Calculated properties

SrCdNBr in R-3m by r2SCAN => formation energy -0.89 eV/atom
BaB2ZrS3O3 in P1, no. 1 by r²SCAN+D3(BJ) (remark: doubtful: it includes the strain energy of another functional's geometry) => formation energy -2.25 eV/atom
MoZr3Hf2N6 in P-62m, no. 189 by r2SCAN => formation energy -1.63 eV/atom
AuMo2C in R-3m, no. 166 by MACE-MPA-0 (machine-learned potential) => formation energy 0.02 eV/atom
K2Sn2Se5O in P1 by PBEsol (remark: doubtful: it relaxed to a cell whose proportions differ from the given one's by over 8%) => formation energy -0.73 eV/atom
CdKSbCl6 in P312, no. 149 by r2SCAN => formation energy -1.41 eV/atom
CsRbZn2As2 in P-3m1 by PBEsol => formation energy -0.42 eV/atom
Ta6CN5 in P-6m2, no. 187 by vdW-DF-cx (remark: doubtful: it includes the strain energy of another functional's geometry) => formation energy -1.39 eV/atom
Nb4C3N in Cmmm by LDA => formation energy -0.85 eV/atom
Al2CuLiO4 in R-3m, no. 166, 1 + 1 superlattice by PBEsol => formation energy -2.38 eV/atom
PtNiV10 in P-1, no. 2 by MACE-MPA-0 (machine-learned potential) => formation energy -0.15 eV/atom
Ga3RuBa in I4mm, no. 107 by r2SCAN => formation energy -0.30 eV/atom
Th4N4BrF3 in I4mm, no. 107 by r2SCAN => formation energy -2.75 eV/atom
dititanium nitride in R-3m, no. 166 by PBEsol => formation energy -1.39 eV/atom; vs measured: Ti2N (P42/mnm): formation enthalpy = -1.373 eV/atom (handbook value quoted as experimental)
TiWGe in P4/nmm by mBEEF => formation energy 0.01 eV/atom
Al2BeSiN4 in I-42m, no. 121 by PET-OMat-S (machine-learned potential) => formation energy -1.33 eV/atom
ZnAg2SiSTe3 in Cm, no. 8 by r²SCAN+SOC => formation energy -0.27 eV/atom
Al3ZnSr3Si2 in P-62m, no. 189 by PBEsol => formation energy -0.31 eV/atom
BiSnAu in F-43m, no. 216 by PBEsol => formation energy -0.09 eV/atom
Sc2BiLaO6 in R3, no. 146 by HSE06 => formation energy -3.02 eV/atom
SrCa3SiGeO8 in C2 by r2SCAN => formation energy -3.02 eV/atom
Mo3NbCN3 in P3m1, no. 156 by SevenNet-l3i5 (machine-learned potential) => formation energy -0.44 eV/atom
lanthanum yttriate in P-6m2, no. 187 by r2SCAN => formation energy -3.57 eV/atom
CuPtZr4 in Cmmm, no. 65 by PBEsol => formation energy -0.43 eV/atom